1. triclinic ordered LiGaSi0.5Ge1.5O6 in No. 1, at the lattice parameters of Li2Al2SiGe3O12: RPBE effective mass of electrons 0.39 m_0
2. orthorhombic RbFeTiO4 in No. 44: PBE+U magnetic moment 0.0 μB per atom
3. half-Heusler LuAuSn, uniaxial [001] strain of +0.8%: PET-OMAD-S (machine-learned potential) strain energy per atom 0.416 meV per atom, stress along the uniaxial loading direction (positive for tension) 0.715 GPa
4. CaPt in P213: PBEsol formation energy per atom -0.6 eV atom⁻¹
5. rhombohedral ZnSnO3 in No. 160, ε_biax = +2.4% in the (0001) plane: rev-vdW-DF2 lattice parameter a 3.497 Å, cell length c 17.43 Å, D_calc 6.264 g/cm3, ⟨dNN⟩ 2.062 Å, distance from O to its farthest first-shell neighbor 2.293 Å, out-of-plane strain normal to (0001) -2.940 %
6. orthorhombic Sc3V3Bi2 in No. 38, at a pressure of 0.5 GPa: optB88-vdW (remark: doubtful) density of states within about 0.2 eV of the Fermi energy 1.163 states/eV per atom
7. ZrHf2S6, 2D form: PBEsol ⟨dNN⟩ 2.533 Å, separation of the outermost nuclei along the surface normal 2.903 Å, lattice parameter a 3.609 Å, lattice constant b 18.75 Å, ⟨dNN⟩ (Hf site, 6-fold coordination) 2.533 Å
8. monoclinic HgNI in No. 14, at a pressure of 4 GPa: r2SCAN average volume per atom 27 Å³ per atom
9. tetragonal CsGaRe2O6 in No. 123, +3.38% [100]/[001] shear strain: PBE density of states within about 0.2 eV of the Fermi energy 0.568 states/eV per atom, near-EF spin polarization -14.62 %, highest spin moment of any atom 0.103 μB
10. Sr3Hf2SnO9 in P4/mmm, +1.8% shear strain between [110] and [001]: PET-MAD-S 1.6+D3(BJ) (machine-learned potential) strain energy per atom 1.196 meV per atom, stress in shear 1.562 GPa
11. orthorhombic YGaAl2N4 in No. 25: LDA (remark: doubtful: the gap is so narrow that the bands may be crossed or inverted) computed smallest direct gap 0.690 eV
12. tetragonal Na3VO4 in No. 121: PBEsol D_calc 2.589 g/cm3, ⟨dNN⟩ 1.933 Å, lattice parameter a 4.987 Å, cell length c 9.484 Å, ⟨dNN⟩ (Na site, 4-fold coordination) 2.294 Å; vs measured: Na3VO4 (cubic): density 2.722 g/cm³
13. monoclinic Au3CuSn4 in No. 12, ε_biax = +2% in the (001) plane: SevenNet-0 (machine-learned potential) average volume per atom 23 Å³ per atom
14. monoclinic Ta2WCN2 in No. 6, uniaxial [001] strain of +2.4%: r2SCAN average volume per atom 11 Å³ per atom
15. Ge2WCrTe6, 2D form: PBEsol density of states within about 0.2 eV of the Fermi energy 0.758 states/eV per atom, near-EF spin polarization -4.98 %, highest spin moment of any atom 2.729 μB
16. rhombohedral TaNb6N7 in No. 148: PET-OMat-S (machine-learned potential) formation energy per atom -0.9 eV atom⁻¹
17. chalcopyrite CuInSe2 in I-42d: MACE-MPA-0 (machine-learned potential) (remark: without LO-TO splitting) top zone-centre optical mode 198 cm^-1; vs measured: highest zone-centre phonon 212 cm⁻¹ (unpolarised far-infrared reflectivity)
18. NbMoN2 in P-3m1: r2SCAN (remark: doubtful: the cell's symmetry or starting geometry may have kept it from a lower structure) formation energy per atom -0.8 eV atom⁻¹
19. monoclinic CoPt3Ge4 in No. 6, ε_biax = +1.5% in the (001) plane: PBE distance from Ge to its farthest first-shell neighbor 2.946 Å, out-of-plane strain normal to (001) -1.544 %
20. cubic TiMoCo4 in No. 216, uniaxial [111] strain of +1.5%: MACE-MPA-0 (machine-learned potential) strain energy per atom 1.438 meV per atom, stress along the uniaxial loading direction (positive for tension) 2.462 GPa
21. wurtzite GaAs in No. 186, at a pressure of 1 GPa: PBE (remark: doubtful: the gap is so narrow that the bands may be inverted) effective mass of electrons 0.02 m_0; vs measured: GaAs (cubic, F-43m) at ambient pressure: electron mass 0.067 m_e (300 K)
22. La2C3 in I-43d: PBE average volume per atom 17 Å³ per atom; vs measured: volume 17.14 Å³/atom (diffraction)
23. B1 MgO: PBE+D3(BJ) average volume per atom 9 Å³ per atom; vs measured: volume 9.35 Å³/atom (300 K, diffraction)
24. rhombohedral Mn2Ni4HgGe in No. 166: LDA average volume per atom 12 Å³ per atom
25. tetragonal ordered Mo0.5W0.5S3 in No. 99: PBE formation energy per atom -0.1 eV atom⁻¹
26. CuAl2-type CrSb2, AFM, alternating (100) planes: rSCAN (remark: doubtful: it includes the strain energy of another functional's geometry) ΔE vs. ferromagnetic start 148.4 meV per Cr atom
27. monoclinic CaSn2CdO4 in No. 6: LDA computed Eg 0.8 eV
28. monoclinic ordered In0.5Ga0.25Al0.25Sb in No. 8: PBEsol (remark: without LO-TO splitting) top zone-centre optical mode 301 cm^-1
29. tetragonal ordered ZnS0.5Se0.5 in No. 115, ε_biax = +1% in the (001) plane: PBE computed Eg 1.5 eV
30. B3 BeS, uniaxial [001] strain of -1%: PET-OMAD-S (machine-learned potential) strain energy per atom 0.502 meV per atom, stress along the uniaxial loading direction (positive for tension) -1.125 GPa
31. orthorhombic TaOTe in No. 31, at a pressure of 2.5 GPa: PBEsol computed Eg 0.0 eV
32. orthorhombic Na2Pd3Se4 in No. 70: PET-OMAD-S (machine-learned potential) formation energy per atom -0.6 eV atom⁻¹